DFT (PBEsol) run on MnFeAu4Pd3 (space group P-1), P-1 atomic arrangement with 100% mixed pairs finished: volume per atom = 15 Å3/atom
r2SCAN+D3(BJ) run on mercurous sulfate (space group P2/c), (001) biaxial strain, ε = -1.2% finished: volume per atom = 16 Å3/atom; vs measured: unstrained Hg2SO4 (P2/c): volume = 16.61 Å³/atom (diffraction)
r2SCAN meta-GGA run on Nb5W4 (space group I4/mmm), (001) biaxial strain, ε = -1% finished: volume per atom = 17 Å3/atom
DFT (PBEsol) run on ZrTiGe2Se2 (space group P4mm) finished: volume per atom = 18 Å3/atom
MACE-MPA-0 (machine-learned potential) run on ordered Hg0.4Cd0.6S0.6Se0.4 (space group Imm2) finished: volume per atom = 28 Å3/atom
HSE06+D3 run on Kr (space group Fm-3m), +2% biaxial strain in the (111) plane finished: volume per atom = 56 Å3/atom
DFT (PBEsol) run on cubic perovskite LaCuO3 finished: volume per atom = 11 Å3/atom; vs measured: LaCuO3 (P4/mmm): volume = 11.59 Å³/atom (diffraction)
DFT (PBEsol) run on VAu3 (space group Pm-3m) finished: volume per atom = 17 Å3/atom